Calculated properties

compound  space group  case  theory  remark  result  experiment
tetragonal CsCuC₂  P4/mmm, no. 123  -  SevenNet-l3i5 (machine-learned potential)  without LO-TO splitting  highest Γ-point phonon frequency 1956 cm^-1  CsCuC2 (P42/mmc): highest zone-centre phonon = 1945 cm⁻¹ (powder, Raman)
TaCu2Al  Fm-3m  -  vdW-DF3-opt2  -  volume per atom 13.9 Å3/atom  -
monoclinic La₂Y₂PSbBi₂  P2/m, no. 10  +1.2% biaxial strain in the (100) plane  HSE06  -  mean density of states in a window of roughly ±0.2 eV centred on EF 0.088 states/eV per atom; E(ε) − E(0) 2.785 meV/atom; mean biaxial stress (tension positive) 1.157 GPa  -
MgCdGe2As4  I-4  -1% uniaxial strain along [100]  r²SCAN  -  lowest zone-center optical phonon frequency (negative if imaginary) 58.53 cm^-1  -
stannite Cu₂ZnGeS₄  -  -  PBEsol  -  formation energy -0.49 eV per atom  -
tetragonal CdAl₂O₄  P4̄2m, no. 111  on the lattice of CdGa2O4  r²SCAN  -  computed bandgap 2.57 eV  -
rock-salt ZnO  Fm-3m  -  LDA  -  volume per atom 9.3 Å3/atom  ZnO (P63mc): volume = 11.90 Å³/atom (293 K, diffraction)
Ti2Ru3Sb2  R3m  -  PET-MAD-S 1.6 (machine-learned potential)  -  single-crystal elastic constant C44 78.79 GPa; νH 0.293; longitudinal wave velocity of the polycrystalline aggregate 5.556 km/s; aggregate shear-wave velocity VS 3.008 km/s; θD from elastic constants 390.6 K  -
tetragonal Ta₂Pb  I4/mmm, no. 139  -2.4% biaxial strain in the (110) plane  MS2  -  mean density of states in a window of roughly ±0.2 eV centred on EF 0.396 states/eV per atom; average vF 5.301 10⁵ m/s; E(ε) − E(0) 24.86 meV/atom; mean biaxial stress (tension positive) -9.010 GPa  -
PdInSb  Fmmm  on the lattice of AgInSb  PBEsol  -  average nearest-neighbor distance 2.913 Å; average distance from the Pd site to its 10 nearest neighbors 2.936 Å  -
tetragonal CaZrIr₂  P4/mmm, no. 123  -  vdW-DF-cx  doubtful: it includes the strain energy of another functional's geometry  formation energy -0.65 eV per atom  -
tetragonal Sc₂ZrAg₃  P4/mmm, no. 123  on the lattice of Sc2ZrPd3  HSEsol  -  computed bandgap 0.00 eV  -
rhombohedral NaGeAs  R3m, no. 160  -  LDA  -  volume per atom 22.8 Å3/atom  -
Cu2Ge2STe3  R3m  -  PBEsol  -  lowest zone-center optical phonon frequency (negative if imaginary) -49.83 cm^-1  -
NiAu2In  P4/mmm  -  r²SCAN  -  computed bandgap 0.00 eV  -
cubic SnS₂  Fd3̄m, no. 227  -  PET-OMAD-S (machine-learned potential)  -  shear modulus (VRH average) 29.33 GPa; E_VRH 71.15 GPa; single-crystal elastic constant C11 69.28 GPa; single-crystal elastic constant C12 27.30 GPa; single-crystal elastic constant C44 36.71 GPa; νH 0.213  -
orthorhombic In₃GaAs₄  Amm2, no. 38  -  r²SCAN  without LO-TO splitting  highest Γ-point phonon frequency 230 cm^-1  -
monoclinic Cd₄SnGeO₈  C2/m, no. 12  +1.5% biaxial strain in the (010) plane, other dimensions held  HSE06  -  computed bandgap 1.75 eV  -
greenockite (CdS)  -  +3% uniaxial strain along [0001], other dimensions held  HLE16  -  computed bandgap 2.47 eV  unstrained CdS (P63mc): band gap = 2.4 eV (295 K)
trigonal Lu₂SSeH₂  P3̄m1, no. 164  -  WC  -  computed smallest direct gap 1.817 eV  -
hexagonal Rh₃Sn  P6₃/mmc, no. 194  on the lattice of Ni3Sn  LDA  -  computed bandgap 0.00 eV  -
B2 NiMn  Pm3̄m, no. 221  +3% uniaxial strain along [001]  PBEsol  -  volume per atom 11.8 Å3/atom  unstrained NiMn (Pm-3m): volume = 13.23 Å³/atom (diffraction)
orthorhombic Ca₃GeS₄  Pmm2, no. 25  -  LDA  -  formation energy -1.85 eV per atom  -
triclinic Sr₂IrBiO₆  P1̄, no. 2  -  PBEsol  not the ground state; without LO-TO splitting  highest Γ-point phonon frequency 631 cm^-1  -